InPbTe2 (space group R-3m, No. 166), Sn on the In site (Sn_In), on 1 of 7 sublattice sites
functional: DFT-PBE
length of lattice vector a: 4.525 Å
c-axis lattice parameter: 22.59 Å
mean distance between the dopant and its 6 nearest neighbours: 3.190 Å
ΔV_atom/V_atom: 0.491 %

CuAu-ordered CuInSe2, neutral interstitial He (He_i), 32-site supercell, all Δμ = 0 relative to the elemental phases
functional: DFT (LDA)
remark: doubtful: it includes the strain energy of another functional's geometry
E_f: 0.44 eV

SrB6 (space group Pm-3m), (311) surface, 6.3 Å film
functional: PBEsol+D3
remark: doubtful: it includes the strain energy of another functional's geometry
γ_surf: 2.79 J m⁻²

GeSi4C(11-20) (space group P3m1, No. 156), 5.4-Å-thick slab
functional: DFT-PBEsol
γ_surf: 0.81 J m⁻²

GeSc2Se2Te2(100) (space group Imm2, No. 44), 5.6-Å-thick slab
functional: DFT-PBE
CBM depth below vacuum: 4.05 eV

rocksalt LiCl
functional: DFT-PBE
length of lattice vector a: 5.150 Å
density ρ: 2.062 g/cc
average nearest-neighbor distance ⟨dNN⟩: 2.575 Å
average bond length from Li to its 6 closest atoms: 2.575 Å
experiment: a = 5.143 Å (X-ray diffraction), density 2.068 g/cm³ (rock-salt, 298 K)

thortveitite-type In2Si2O7(110), 15.6-Å-thick slab
functional: PET-OMat-S (machine-learned potential)
γ_surf: 0.80 J m⁻²

InGa4Sb5 (space group R3m, No. 160)
functional: DFT-PBE
length of lattice vector a: 4.458 Å
c-axis lattice parameter: 54.56 Å
density ρ: 5.319 g/cc
average nearest-neighbor distance ⟨dNN⟩: 2.705 Å
minimum distance between any two atoms: 2.685 Å